First-principles data

Calculations on Cl substituting for Se in Mg2Zn2SeTe3 [Pm] (1 in 4) with r2SCAN+D3(BJ) yield a calculated widest band gap in the vicinity of the Fermi level of 1.505 eV and a calculated ε(lowest unoccupied) − ε(highest occupied) of 0.000 eV.

Calculations on P substituting for O (site 1 of 3) in LaB3O6 [C2/c] (1 in 36) with HSE06 yield a calculated widest band gap in the vicinity of the Fermi level of 2.783 eV, a calculated ε(lowest unoccupied) − ε(highest occupied) of 2.783 eV, a M_tot per cell of 1 μB and a largest on-site spin moment of 0.309 μB.

With DD-r2SCANH, we obtain for a neutral Li vacancy in Rb2LiAlH6 [P-3m1] (60-atom cell) a calculated widest band gap in the vicinity of the Fermi level of 3.410 eV, a M_tot per cell of 1 μB and a largest on-site spin moment of 0.052 μB.

With r2SCAN+D3(BJ), we obtain for As₂CaRb₂Sr [P4̄m2, No. 115] a calculated widest band gap in the vicinity of the Fermi level of 1.526 eV and a calculated ε(lowest unoccupied) − ε(highest occupied) of 1.526 eV.

In the lab, undoped CaO (NaCl type, Fm-3m) shows a band gap of 7.0 eV (approximate value). Calculations on N substituting for O in CaO [P63/mmc] (1 in 16) with PBEsol yield a calculated widest band gap in the vicinity of the Fermi level of 2.216 eV and a calculated ε(lowest unoccupied) − ε(highest occupied) of 0.249 eV.

With r2SCAN, we obtain for V_Be⁰ (next to 4 Te) in Be₂SeTe₅Zn₄ [Cm, No. 8] (supercell size: 36 atoms) a calculated widest band gap in the vicinity of the Fermi level of 1.920 eV and a calculated ε(lowest unoccupied) − ε(highest occupied) of 0.000 eV.

With HLE17, we obtain for Bi_Sb in InMg₂O₆Sb [R3, No. 146] (x_Bi = 25%) a calculated widest band gap in the vicinity of the Fermi level of 2.381 eV and a calculated ε(lowest unoccupied) − ε(highest occupied) of 2.381 eV.

Calculations on Al₂GeS [I4̄2d, No. 122] with HSE06 yield a calculated widest band gap in the vicinity of the Fermi level of 1.822 eV and a calculated ε(lowest unoccupied) − ε(highest occupied) of 1.822 eV.

Experimentally, Ga2Te5 (I4/m) has a smallest direct gap of 1.36 eV (film, optical absorption corrected for scattering). Calculations on Nb_Te (3-fold site) in Ga₂Te₅ [I4/m, No. 87] (1 out of 20) with HISS yield a calculated widest band gap in the vicinity of the Fermi level of 0.896 eV, a calculated ε(lowest unoccupied) − ε(highest occupied) of 0.896 eV, a M_tot per cell of 1 μB and a largest on-site spin moment of 0.782 μB.

Calculations on P_S (site 2 of 4) in Ga₅In₃S₄Se₄ [P1, No. 1] (1 out of 8) with PBE0 yield a calculated widest band gap in the vicinity of the Fermi level of 0.877 eV and a calculated ε(lowest unoccupied) − ε(highest occupied) of 0.000 eV.

With HSE06+D3(BJ), we obtain for Ga substituting for In (site 7 of 8) in In8Te3Se3S2 [Pm] (1 in 16) a calculated widest band gap in the vicinity of the Fermi level of 1.076 eV and a calculated ε(lowest unoccupied) − ε(highest occupied) of 1.076 eV.

Calculations on O₄Sc₂Zn [R3m, No. 160] with MS-PBEl yield a calculated widest band gap in the vicinity of the Fermi level of 3.765 eV and a calculated ε(lowest unoccupied) − ε(highest occupied) of 3.765 eV.